{"compound": "LaZn4", "space_group": "I4/mmm", "experimental value": "LaZn4 (Cmcm): volume 20.01 Å³/atom (296 K, diffraction)", "method": "PBEsol", "volume [Å^3/atom]": 18.4}
{"compound": "Ge3HfMg4O12", "space_group": "P-1", "method": "PBEsol", "effective mass of electrons [m0]": 0.40}
{"compound": "GeKP", "space_group": "R3m", "method": "PBEsol", "remark": "doubtful", "average ε_∞": 9.390, "long-wavelength index of refraction (isotropic average)": 3.064}
{"compound": "CoCs2FS2", "space_group": "P-3m1", "system": "+0.75% uniaxial strain along [0001]", "method": "r²SCAN", "volume [Å^3/atom]": 22.2}
{"compound": "AlAu2Ti", "space_group": "Fm-3m", "method": "HSE06", "formation energy [eV per atom]": -0.45}
{"compound": "BCo2GeY", "space_group": "I4mm", "method": "MACE-MPA-0 (machine-learned potential)", "remark": "without LO-TO splitting", "highest optical phonon frequency at Γ [cm^-1]": 447}
{"compound": "Ba2SiS4", "space_group": "P21/m", "method": "r²SCAN", "average ε_∞": 4.411, "long-wavelength index of refraction (isotropic average)": 2.100}
{"compound": "ordered Mg0.25Cd0.25Hg0.25Zn0.25Te", "space_group": "Pm", "method": "HSE12", "calculated band-gap energy [eV]": 1.82}